Task: estimate the DFT (PBE) result for intermetallic TiNiAl2 (I4/mmm, no. 139) (+4.5% uniaxial strain parallel to [001]) (remark: doubtful).
Answer: total magnetic moment per atom 0.30 μB/atom

Q: What does rev-vdW-DF2 give for FeZnTe2 (iron zinc telluride) (P-4m2, no. 115) (ε = +3.6% along [110], all other strain components zero)?
A: The total magnetic moment per atom is 0.00 μB/atom.

Q: What does DFT (PBE) give for intermetallic IrCo5 (Amm2, no. 38) (ε_biax = +2% in the (100) plane)?
A: The total magnetic moment per atom is 1.39 μB/atom.

Q: What does DFT (r2SCAN) give for Mn4O5 (manganese oxide) (Cmcm, no. 63) (remark: not the ground state)?
A: The total magnetic moment per atom is 2.00 μB/atom.

Task: estimate the r2SCAN+rVV10 result for InCrO3 (Pna21) (+2.4% biaxial strain in the (100) plane).
Answer: total magnetic moment per atom 0.60 μB/atom

Q: What does hybrid DFT (HSE06) give for FeSe (P63/mmc) (on the lattice of MnSe)?
A: The total magnetic moment per atom is 0.00 μB/atom.

Task: estimate the vdW-DF-cx result for MnPtTe2 (manganese platinum telluride) (Pmma, no. 51) (ε = +2% along [100], all other strain components zero).
Answer: total magnetic moment per atom 0.84 μB/atom

Task: estimate the PBE+U result for V7PbO12 (vanadium lead oxide) (C2/m, no. 12).
Answer: total magnetic moment per atom 0.15 μB/atom

Task: estimate the DFT (PBE) result for a sheet of NiIBr (+4% biaxial strain in its plane).
Answer: total magnetic moment per atom 0.67 μB/atom

Q: What does DFT (PBE) give for CuGaO2 (copper gallium oxide) (P3m1, no. 156) (at a pressure of 4 GPa)?
A: The total magnetic moment per atom is 0.03 μB/atom.

Task: estimate the DFT (PBEsol) result for HfMoS4 (hafnium molybdenum sulfide) (P-4m2, no. 115) (remark: doubtful).
Answer: total magnetic moment per atom 0.30 μB/atom

Task: estimate the DFT (LDA) result for Nd2CuO4 (neodymium copper oxide) (I4/mmm, no. 139) (+0.75% uniaxial strain parallel to [001]).
Answer: total magnetic moment per atom 0.80 μB/atom

Q: What does PBE+D3(BJ) give for ReWS4 (rhenium tungsten sulfide) (P-3m1, no. 164) (lattice parameters set to TaWS4 values)?
A: The total magnetic moment per atom is 0.07 μB/atom.

Task: estimate the PBE+U result for K2NiAlF7 (potassium nickel aluminum fluoride) (Imma, no. 74).
Answer: total magnetic moment per atom 0.00 μB/atom

Task: estimate the DFT (PBEsol) result for NiAgCu2 (P-3m1) (remark: doubtful).
Answer: total magnetic moment per atom 0.04 μB/atom

Task: estimate the PBE+D3(BJ) result for CrVS4 (chromium vanadium sulfide) (P2/m, no. 10) (ε_biax = -3% in the (001) plane).
Answer: total magnetic moment per atom 0.00 μB/atom

Task: estimate the DFT (PBEsol) result for KCo2Hg9 (P6/mmm) (+2% uniaxial strain along [1-100]).
Answer: total magnetic moment per atom 0.21 μB/atom

Task: estimate the DFT (PBEsol) result for intermetallic LiFe6Ga4 (R-3m, no. 166) (ε_biax = -1.5% in the (0001) plane).
Answer: total magnetic moment per atom 1.02 μB/atom

Q: What does DFT (r2SCAN) give for DyPtBi (F-43m) (remark: not the ground state)?
A: The total magnetic moment per atom is 1.63 μB/atom.

Q: What does revTPSS give for Sb2TiAlO6 (Pmm2)?
A: The total magnetic moment per atom is 0.07 μB/atom.

Q: What does DFT (LDA) give for intermetallic CoNi3Al4 (Im-3m, no. 229) (ε_biax = +1% in the (001) plane)?
A: The total magnetic moment per atom is 0.09 μB/atom.

Task: estimate the DFT (PBE) result for AuBe5-type ZrNi5 (F-43m, no. 216) (ε_biax = -2.4% in the (111) plane).
Answer: total magnetic moment per atom 0.08 μB/atom

Q: What does DFT (r2SCAN) give for intermetallic TaCo2 (Fd-3m, no. 227)?
A: The total magnetic moment per atom is 1.00 μB/atom.

Task: estimate the rVV10 result for VOCl (Pmmn, no. 59) (under biaxial strain of +2.25% in the (001) plane, other dimensions fixed).
Answer: total magnetic moment per atom 0.67 μB/atom

Q: What does DFT (PBE) give for Zr2VRu3Si3 (zirconium vanadium ruthenium silicide) (Amm2, no. 38) (ε_biax = +1% in the (001) plane)?
A: The total magnetic moment per atom is 0.14 μB/atom.

Task: estimate the DFT (PBE) result for Nb4NiSi3 (niobium nickel silicide) (I4/mcm, no. 140).
Answer: total magnetic moment per atom 0.00 μB/atom

Q: What does DFT (PBEsol) give for intermetallic NiFe (P4/nmm, no. 129) (ε_biax = -2% in the (110) plane)?
A: The total magnetic moment per atom is 1.55 μB/atom.
In experiments on unstrained NiFe (alloy, Fm-3m), the saturation moment per atom is 1.64 μB (magnetic induction).

Task: estimate the DFT (PBE) result for Fe4GeSi4 (P2_1/m, no. 11).
Answer: total magnetic moment per atom 0.30 μB/atom

Task: estimate the rev-vdW-DF2 result for H12CuGeN2O6 (P-1) (on the lattice of H12CuSnN2O6).
Answer: total magnetic moment per atom 0.05 μB/atom

Task: estimate the optB86b-vdW result for intermetallic MnFePt6 (P4/mmm, no. 123).
Answer: total magnetic moment per atom 1.09 μB/atom

Q: What does r2SCAN+rVV10 give for TiNbVN3 (Imm2)?
A: The total magnetic moment per atom is 0.26 μB/atom.

Q: What does DFT (PBE) give for HfMoTi2O8 (hafnium molybdenum titanium oxide) (Cmm2, no. 35)?
A: The total magnetic moment per atom is 0.17 μB/atom.